[r2SCAN] monoclinic In5BN5Sb (Cm) (remark: doubtful: the cells may differ in a second way, such as a distortion that only some of them made, so their differences needn't come from the stated change): volume = 16 Å³ per atom
[PBEsol] hexagonal Hf3Zr3CoBi2 (P-62m), (0001)-plane biaxial strain: +1%, cell clamped out of plane: density of states within about 0.2 eV of the Fermi level = 0.730 states/eV per atom, energy relative to the unstrained cell = 3.532 meV/atom, mean in-plane stress, positive in tension = 2.761 GPa
[r2SCAN+D3(BJ)] HfPt2S6 (P-31m): volume = 21 Å³ per atom
[r2SCAN] VRh (Cmmm), -0.75% uniaxial strain along [010]: volume = 13 Å³ per atom [experimental value: unstrained VRh (P4/mmm): volume = 13.58 Å³/atom (diffraction)]
[r2SCAN] Au2CuSn4 (R-3m): density = 9.743 g/cm³, mean distance to the nearest neighbour = 2.713 Å, lattice constant a = 4.468 Å, lattice constant c = 27.57 Å, mean distance from the Cu site to its 8 nearest neighbours = 2.761 Å
[PBEsol] orthorhombic Ba3GeAlSn2 (Imm2) (remark: without LO-TO splitting): highest zone-center phonon frequency = 323 cm⁻¹
[r2SCAN] cubic Cr3Sn (Pm-3n): Poisson's ratio (Hill average) = 0.299, longitudinal speed of sound in a polycrystal = 6.407 km/s, transverse speed of sound in a polycrystal = 3.432 km/s, elastic Debye temperature = 479.9 K
[PBEsol] hexagonal ZrMoSi (P-62m): volume = 16 Å³ per atom
[PBEsol] orthorhombic Mg3Au2Zn (Cmmm), uniaxial ε_[010] = -3%, ε_⊥ = 0: energy relative to the unstrained cell = 7.359 meV/atom, uniaxial stress, positive in tension = -4.543 GPa
[r2SCAN+rVV10] monoclinic Mo4SSe3Te4 (Cm), under 6 GPa pressure: volume = 21 Å³ per atom
[r2SCAN] orthorhombic Pd2Cu7Sn3 (Imm2), lattice fixed to that of Ni2Cu7Sn3: density of states within about 0.4 eV of the Fermi level = 0.289 states/eV per atom
[PBEsol] monoclinic Ba5Hg (C2/m): density of states within about 0.2 eV of the Fermi level = 1.223 states/eV per atom, shear modulus (Hill average) = 8.32 GPa, Young's modulus (Hill average) = 20.05 GPa, Poisson's ratio (Hill average) = 0.205, longitudinal speed of sound in a polycrystal = 2.128 km/s, transverse speed of sound in a polycrystal = 1.296 km/s
[PBEsol] orthorhombic ZrTaNb6 (Amm2): density of states within about 0.2 eV of the Fermi level = 1.566 states/eV per atom
[revTPSS] tetragonal La2Co4GeSb3 (P-4m2) (remark: doubtful: it includes the strain energy of another functional's geometry): formation energy = -0.6 eV per atom
[r2SCAN] tetragonal Cs2Sr2PAs (P4mm), -1.5% (001) biaxial strain: computed band gap = 1.7 eV
[LDA] trigonal KNaZnCdSbAs (P3m1): volume = 25 Å³ per atom